Q: What does HSE06+D3(BJ) give for ZnSb2S (space group R3m)?
A: The volume per atom is 26.0 Å^3/atom.

Task: estimate the PBEsol result for CuAl (space group No. 65).
Answer: volume per atom 14.8 Å^3/atom
As measured, CuAl (C2/m) has a volume of 14.03 Å³/atom (diffraction).